First-principles data

1. rock-salt ScN [Fm-3m]: DFT-r2SCAN mean linear thermal expansion (100 K) 2.5 ppm/K, mean linear thermal expansion (200 K) 6.2 ppm/K, mean linear thermal expansion (300 K) 7.9 ppm/K, mean linear thermal expansion (400 K) 8.8 ppm/K, mean linear thermal expansion (500 K) 9.2 ppm/K, mean linear thermal expansion (700 K) 9.6 ppm/K; vs expt.: linear thermal expansion coefficient = 8.1 10⁻⁶/K (Debye-Scherrer X-ray diffraction)
2. ordered CdTe0.875Se0.125 [F-43m, No. 216]: r2SCAN+rVV10 mean linear thermal expansion (1000 K) 4.9 ppm/K, mean linear thermal expansion (1300 K) 4.9 ppm/K
3. Ba3W2O9 [R-3c]: DFT-r2SCAN mean linear thermal expansion (100 K) 14.3 ppm/K, mean linear thermal expansion (200 K) 17.5 ppm/K, mean linear thermal expansion (300 K) 18.7 ppm/K, mean linear thermal expansion (400 K) 19.2 ppm/K, mean linear thermal expansion (500 K) 19.5 ppm/K
4. Ru3IrO8 [Immm, No. 71]: DFT-r2SCAN mean linear thermal expansion (100 K) 1.0 ppm/K, mean linear thermal expansion (200 K) 3.0 ppm/K, mean linear thermal expansion (300 K) 4.5 ppm/K, mean linear thermal expansion (400 K) 5.3 ppm/K, mean linear thermal expansion (500 K) 5.8 ppm/K, mean linear thermal expansion (700 K) 6.3 ppm/K
5. ordered Hf0.75Ti0.25O2 [P-1, No. 2]: DFT-r2SCAN mean linear thermal expansion (100 K) 4.4 ppm/K, mean linear thermal expansion (200 K) 7.4 ppm/K, mean linear thermal expansion (300 K) 8.8 ppm/K, mean linear thermal expansion (400 K) 9.5 ppm/K, mean linear thermal expansion (500 K) 9.9 ppm/K, mean linear thermal expansion (700 K) 10.3 ppm/K
6. dolomite-type SrSn(BO3)2 [R-3]: DFT-r2SCAN mean linear thermal expansion (1000 K) 6.2 ppm/K, mean linear thermal expansion (1300 K) 6.4 ppm/K
7. B2 iron rhodium [Pm-3m, No. 221]: DFT-r2SCAN mean linear thermal expansion (1000 K) 9.7 ppm/K, mean linear thermal expansion (1300 K) 9.8 ppm/K
8. Fe3Si [Fm-3m]: DFT-r2SCAN mean linear thermal expansion (1000 K) 18.8 ppm/K
9. trivanadium tetrasulfide (V3S4) [C2/m, No. 12]: DFT-r2SCAN mean linear thermal expansion (1000 K) 12.1 ppm/K, mean linear thermal expansion (1300 K) 12.2 ppm/K
10. 3R-molybdenum diselenide [R3m, No. 160]: r2SCAN+rVV10 mean linear thermal expansion (1000 K) 8.5 ppm/K, mean linear thermal expansion (1300 K) 8.5 ppm/K
11. manganese orthoborate (Mn3(BO3)2) [Pnnm, No. 58]: r2SCAN+U mean linear thermal expansion (100 K) 4.0 ppm/K, mean linear thermal expansion (200 K) 7.6 ppm/K, mean linear thermal expansion (300 K) 8.9 ppm/K, mean linear thermal expansion (400 K) 9.6 ppm/K, mean linear thermal expansion (500 K) 10.0 ppm/K, mean linear thermal expansion (700 K) 10.5 ppm/K
12. cubic yttrium oxide: DFT-r2SCAN mean linear thermal expansion (100 K) 2.0 ppm/K, mean linear thermal expansion (200 K) 5.1 ppm/K, mean linear thermal expansion (300 K) 6.5 ppm/K, mean linear thermal expansion (400 K) 7.2 ppm/K, mean linear thermal expansion (500 K) 7.5 ppm/K, mean linear thermal expansion (700 K) 7.9 ppm/K; vs expt.: linear thermal expansion coefficient = 7.4 10⁻⁶/K (293 to 793 K, X-ray powder diffraction)
13. ordered Ga0.25Al0.75N [Cm, No. 8]: DFT-r2SCAN mean linear thermal expansion (200 K) 1.8 ppm/K, mean linear thermal expansion (300 K) 3.3 ppm/K, mean linear thermal expansion (400 K) 4.2 ppm/K, mean linear thermal expansion (500 K) 4.8 ppm/K, mean linear thermal expansion (700 K) 5.4 ppm/K, mean linear thermal expansion (1000 K) 5.7 ppm/K
14. SrPd2Si2 [I4/mmm, No. 139]: DFT-r2SCAN mean linear thermal expansion (100 K) 9.0 ppm/K, mean linear thermal expansion (200 K) 12.6 ppm/K, mean linear thermal expansion (300 K) 13.6 ppm/K, mean linear thermal expansion (400 K) 14.0 ppm/K, mean linear thermal expansion (500 K) 14.2 ppm/K, mean linear thermal expansion (700 K) 14.3 ppm/K
15. ordered Sn0.125Ge0.875Te [R3m, No. 160]: r2SCAN+rVV10 mean linear thermal expansion (100 K) 12.5 ppm/K, mean linear thermal expansion (200 K) 13.5 ppm/K, mean linear thermal expansion (300 K) 13.7 ppm/K, mean linear thermal expansion (400 K) 13.8 ppm/K, mean linear thermal expansion (500 K) 13.8 ppm/K, mean linear thermal expansion (700 K) 13.8 ppm/K
16. ZnAl4As4Se [R3m, No. 160]: DFT-r2SCAN mean linear thermal expansion (1000 K) 6.2 ppm/K, mean linear thermal expansion (1300 K) 6.2 ppm/K
17. Mn2Al3 [P4132, No. 213]: DFT-r2SCAN mean linear thermal expansion (1000 K) 19.0 ppm/K
18. CdO [Fm-3m]: DFT-r2SCAN mean linear thermal expansion (100 K) 6.4 ppm/K, mean linear thermal expansion (200 K) 10.8 ppm/K, mean linear thermal expansion (300 K) 12.3 ppm/K, mean linear thermal expansion (400 K) 13.0 ppm/K, mean linear thermal expansion (500 K) 13.3 ppm/K, mean linear thermal expansion (700 K) 13.6 ppm/K; vs expt.: linear thermal expansion coefficient = 14.33 10⁻⁶/K (305 to 1005 K)
19. α-zinc borate phosphate: DFT-r2SCAN mean linear thermal expansion (100 K) 2.8 ppm/K, mean linear thermal expansion (200 K) 5.1 ppm/K, mean linear thermal expansion (300 K) 6.2 ppm/K, mean linear thermal expansion (400 K) 6.9 ppm/K, mean linear thermal expansion (500 K) 7.3 ppm/K, mean linear thermal expansion (700 K) 7.8 ppm/K
20. WC-type molybdenum mononitride [P-6m2, No. 187]: DFT-r2SCAN mean linear thermal expansion (1000 K) 9.5 ppm/K, mean linear thermal expansion (1300 K) 9.6 ppm/K
21. zinc-blende beryllium telluride: DFT-r2SCAN mean linear thermal expansion (1000 K) 10.6 ppm/K, mean linear thermal expansion (1300 K) 10.7 ppm/K
22. Al6Ge5 [R-3c, No. 167]: DFT-r2SCAN mean linear thermal expansion (1000 K) 9.6 ppm/K, mean linear thermal expansion (1300 K) 9.7 ppm/K
23. chalcopyrite InAlAs2 [I-42d]: r2SCAN+rVV10 mean linear thermal expansion (1000 K) 5.6 ppm/K, mean linear thermal expansion (1300 K) 5.6 ppm/K
24. Ga4V2O9 [P-3c1]: r2SCAN+U mean linear thermal expansion (100 K) 2.0 ppm/K, mean linear thermal expansion (200 K) 5.0 ppm/K, mean linear thermal expansion (300 K) 6.6 ppm/K, mean linear thermal expansion (400 K) 7.5 ppm/K, mean linear thermal expansion (500 K) 7.9 ppm/K, mean linear thermal expansion (700 K) 8.4 ppm/K